First-principles data

Within HSE06, Hg2ZnTe3 (space group Imm2) (temperature: 300) is found to have a lattice thermal conductivity along the c axis at 300 K (BTE, HSE06) of 1.36 W m⁻¹ K⁻¹.

ordered MoSe1.5S0.5 (space group P3m1) was studied in r2SCAN+rVV10, where its net magnetic moment μ equals 0.00 μB per atom.

the gallium arsenide (001) surface (space group I4/mmm) was studied in r2SCAN, where its surface energy per unit area equals 0.10 J m⁻². As measured, GaAs (F-43m) has a surface energy of 0.87 J/m² ((110) face, fracture energy, fracture experiments).

Within r2SCAN+rVV10, the Cu2ZnSiTe2Se2 (113) surface (space group Fmm2) is found to have a surface energy per unit area of 0.55 J m⁻².

Within r2SCAN+rVV10, the NaMnCl4 (11-3) surface (space group C2/c) is found to have a surface energy per unit area of 0.24 J m⁻².

Ba3Lu2O6 (space group Cmce) was studied in HSE06, where its enthalpy of formation equals -3.06 eV atom⁻¹.

NaGaP (space group C2/m) was studied in r2SCAN, where its calculated density equals 3.22 g/cm^3, its E_compound − E_competing phases equals -15 meV atom⁻¹ and its crystal binding energy relative to isolated atoms equals 2.94 eV atom⁻¹.

AcPt2In4 (space group Pnma) was studied in PBEsol, where its enthalpy of formation equals -0.66 eV atom⁻¹.

Within r2SCAN, the (100) surface of Aurivillius-phase SrBi2Ta2O9 (space group Cmc21) is found to have a surface energy per unit area of 0.95 J m⁻².

Mg3ZnO4 (space group I4/mmm) was studied in r2SCAN, where its calculated density equals 4.48 g/cm^3, its E_compound − E_competing phases equals 22 meV atom⁻¹ and its crystal binding energy relative to isolated atoms equals 4.86 eV atom⁻¹.

the GeSiSe3 (120) surface (space group P21/c) was studied in r2SCAN+D4, where its surface energy per unit area equals 0.20 J m⁻².

wolframite-type magnesium tungstate was studied in HSE06, where its calculated minimum direct energy gap equals 4.94 eV. When it is measured, the band gap is 4.06 eV (wolframite, direct, optical absorption).

CaLu2O4 (space group Cmcm) (gap: own, wavelength: 589, thickness: 500) was studied in r2SCAN with independent particles and PBE0's gap, where its spread in the absorption edge across light polarizations equals 0.08 eV, its absorption coefficient at 589 nm equals 0.00 per μm, its theoretical maximum solar cell efficiency for a film 500 nm thick equals 0.0 %, its independent-particle electronic dielectric constant equals 3.57 and its Abbe value equals 55.0.

orthorhombic YMnO3 (space group Pnma) was studied in r2SCAN, where its shear modulus of elasticity equals 80 GPa and its Young's modulus (Y) equals 208 GPa.

Ag2SiTe2S (space group Cmc21) was studied in r2SCAN+rVV10, where its net magnetic moment μ equals 0.00 μB per atom.

FeIrBr6 (space group C2) (temperature: 300) was studied in r2SCAN+U+rVV10 (remark: without scattering by spins), where its highest directional κ_L at 300 K (vdW-corrected r²SCAN+U) equals 4.0 W m⁻¹ K⁻¹, its r2SCAN+U BTE mean phonon thermal conductivity at 300 K neglecting phonon-isotope scattering equals 2.89 W m⁻¹ K⁻¹, its BTE-calculated LTC along the a axis at 300 K using r2SCAN+U equals 3.98 W m⁻¹ K⁻¹, its b-axis lattice thermal conductivity κ_l at T = 300 K from Boltzmann transport theory at the r²SCAN+U level equals 3.82 W m⁻¹ K⁻¹ and its lattice thermal conductivity along the c axis at 300 K (BTE, r2SCAN+U) equals 1.15 W m⁻¹ K⁻¹.

Within DD-r2SCANH with spin-orbit coupling, Ca2PI (space group R-3m) is found to have a bandgap difference (lowest direct − fundamental, DD-r2SCANH) of 0.35 eV.

Ba2Au5Zn3 (space group Ibam) was studied in r2SCAN, where its mean atomic volume equals 23.1 Å³/atom.

HfZr3N4 (space group R-3m) was studied in phonons alone in r2SCAN, at 300 K, where its mean free path of conduction electrons at 300 K with the r2SCAN meta-GGA equals 4.6 nm.

Within r2SCAN with the coupling to phonons, Dy2Pd2Ga (space group Immm) is found to have an electronic specific heat coefficient γ calculated with r2SCAN of 9.37 mJ/(mol K²).

Within r2SCAN+rVV10, YScSe3 (space group Pnma) (temperature: 300) is found to have a lattice thermal conductivity along [001] at 300 K obtained by solving the BTE with r2SCAN force constants of 1.72 W m⁻¹ K⁻¹.

Within r2SCAN, CeRuC2 (space group Amm2) is found to have a mean atomic volume of 14.1 Å³/atom.

zirconium nitride (space group P63/mmc) was studied in r2SCAN, harmonic, where its maximum phonon frequency (r2SCAN) equals 582 cm^-1, its lowest wavenumber of the cell-doubling phonons calculated with r2SCAN (negative if imaginary) equals 70 cm^-1 and its ω_upper/ω_lower of the lowest phonon gap (r2SCAN, 1 for no gap) equals 1.468.

Within r2SCAN, BiMgO3 (space group P21/c) is found to have a net magnetic moment μ of 0.00 μB per atom.

MgNi2O4 (space group I41/amd) was studied in r2SCAN+U, where its calculated E_gap equals 0.24 eV.

Within r2SCAN, the PaPt2Al (111) surface (space group Fm-3m) is found to have a surface energy per unit area of 1.02 J m⁻².

Within r2SCAN+rVV10, CaHg2Se3 (space group Imm2) is found to have a net magnetic moment μ of 0.00 μB per atom.

Within r2SCAN+rVV10, NdCdAsO (space group P4/nmm) is found to have a κ_L along a at 300 K (BTE, r2SCAN) of 4.80 W m⁻¹ K⁻¹, a κ_ph(300 K) parallel to b from the Peierls–Boltzmann equation at the r²SCAN level of 4.80 W m⁻¹ K⁻¹, a lattice thermal conductivity along [001] at 300 K obtained by solving the BTE with r2SCAN force constants of 2.38 W m⁻¹ K⁻¹, a cutoff MFP giving half of the total lattice thermal conductivity at 300 K by the BTE with the r2SCAN meta-GGA of 15.7 nm, a κ_L (avg., isotopically pure, 300 K, r2SCAN-BTE) of 4.03 W m⁻¹ K⁻¹ and a r2SCAN BTE 4ph share of heat-carrying phonon scattering at T = 300 K of 7.5 %.

InSiSe3 (space group R-3) (temperature: 300) was studied in r2SCAN+rVV10, where its lattice thermal conductivity along [001] at 300 K obtained by solving the BTE with r2SCAN force constants equals 1.34 W m⁻¹ K⁻¹.

Within HSE06, La2GaP (space group Cmcm) is found to have a mean atomic volume of 28.5 Å³/atom.

Within r2SCAN, fcc nickel is found to have a mean atomic volume of 10.5 Å³/atom. Measurements on it find a volume of 10.94 Å³/atom (diffraction).

Within Kwant, on bands from HSE06 with spin-orbit coupling, wurtzite lithium bromide (remark: or more) is found to have a tunnelling resistance at zero bias of 5 log₁₀ of Ω cm².